compound, space group, case, theory, result, expt.
NaNi2O4, "Imma, No. 74", -, r2SCAN+U, heat of formation -1.1 eV atom⁻¹, -
AlOBr, "Pmmn, No. 59", -, HSE06+D3, calculated energy gap 5.7 eV, -
LiCrSiO4, "Imma, No. 74", -, r2SCAN+U, heat of formation -2.7 eV atom⁻¹, -
LaU2Sb3S3, "P4/nmm, No. 129", -, DFT (r2SCAN), heat of formation -1.5 eV atom⁻¹, -
ZnO, "Pnma, No. 62", -, DFT (PBE), calculated smallest direct gap 0.94 eV, "ZnO (wurtzite, P63mc): band gap = 3.2 eV"
LaInS2, "R-3m, No. 166", -, r2SCAN+rVV10, mass per unit volume 4.63 g/cm³; energy above the convex hull of competing phases 145 meV per atom; cohesive energy of the solid 4.88 eV atom⁻¹, -
LaAuO, P4/nmm, -, DFT (PBE), heat of formation -2.2 eV atom⁻¹, -
Na2Sb2(C2O4)F6, "C2/c, No. 15", -, r2SCAN+rVV10, K_0 34 GPa, -
Y2ScCu3Al3, Amm2, -, DFT (r2SCAN), magnetic moment 0.0 μ_B/atom, -
DyIr2Si, I41/amd, -, DFT (PBE), volume 18 Å³ per atom, -
Mg2Zr3, "I4/mmm, No. 139", -, DFT (r2SCAN), volume 23 Å³ per atom, -
FrRbHfF6, "P3m1, No. 156", -, DD-r2SCANH with spin-orbit coupling, calculated energy gap 11.2 eV, -
YTaCo4Sn2, "I4_1/amd, No. 141", -, DFT (r2SCAN), volume 15 Å³ per atom, -
NaFeC2, "Amm2, No. 38", -, DFT (r2SCAN), mass per unit volume 3.28 g/cm³; cohesive energy of the solid 4.80 eV atom⁻¹; DOS at the Fermi level 0.198 per eV per atom, -
TaI2Cl2, Immm, "gap: G0W0, wavelength: 450, thickness: 500", G0W0@r2SCAN, calculated G0W0 band gap used for the scissor correction of the spectrum 2.31 eV, -
Li7NbN4, "I-42m, No. 121", -, DFT (r2SCAN), magnetic moment 0.0 μ_B/atom, -
Na3LaS3, "Pm-3m, No. 221", -, G0W0@r2SCAN, "smallest direct energy gap from single-shot GW with r²SCAN orbitals and eigenvalues 3.29 eV; energy difference between the lowest direct and fundamental quasiparticle gaps (G₀W₀, r²SCAN starting point) 0.00 eV", -
SrTa2O6, "P6_3/mcm, No. 193", -, hybrid DFT (HSE06), calculated smallest direct gap 5.99 eV, "SrTa2O6 (orthorhombic, Pnma): band gap = 4.4 eV"
AgFe2Cl7, C2/c, transition: Néel, "r2SCAN+U+rVV10 fit to orders, Monte Carlo", antiferromagnetic ordering temperature T_N by total-energy mapping 218 K, -
SrEuAuAs, "F-43m, No. 216", -, DFT (PBE), volume 27 Å³ per atom, -
C6H8S3, "C2, No. 5", -, r2SCAN+D4, magnetic moment 0.0 μ_B/atom, -
BaZn2(PO4)2, "P-3, No. 147", -, DFT (r2SCAN), mass per unit volume 3.85 g/cm³; energy above the convex hull of competing phases 13 meV per atom; cohesive energy of the solid 5.15 eV atom⁻¹, -
KVWCl6, "P3, No. 143", -, r2SCAN+U, calculated energy gap 3.2 eV, -
BaLa2S4, I-42d, -, DFT (r2SCAN), heat of formation -2.5 eV atom⁻¹, -
TlBr3, "I4_132, No. 214", -, r2SCAN+rVV10, magnetic moment 0.0 μ_B/atom, -
Bi2OS2, P4/nmm, -, an optimally tuned hybrid (PBE-based), optimally tuned α_SR 22.5 %; spread Ω of the Wannier function used in the optimal tuning 2.82 Å², -
CaTcO3, "Pnma, No. 62", -, DFT (r2SCAN), heat of formation -2.4 eV atom⁻¹, -
Cs2HgSn, Cmcm, -, DFT (r2SCAN), calculated smallest direct gap 0.57 eV, -
ordered CaMg1.5Cd0.5N2, "P3m1, No. 156", -, r2SCAN+rVV10, mass per unit volume 3.93 g/cm³; energy above the convex hull of competing phases 71 meV per atom; cohesive energy of the solid 3.85 eV atom⁻¹, -
MnSnO3(OH), "Cc, No. 9", -, r2SCAN+rVV10, mass per unit volume 5.79 g/cm³; energy above the convex hull of competing phases 43 meV per atom; cohesive energy of the solid 4.75 eV atom⁻¹, -
Co3Sn2S2, "R-3m, No. 166", -, DFT (r2SCAN), magnetic moment 0.1 μ_B/atom, "net moment = 0.129 μB/atom (roughly, at 2 K, by SQUID magnetometry, on a single crystal)"
CeRh3, "Pm-3m, No. 221", -, DFT (PBE), K_0 171 GPa, -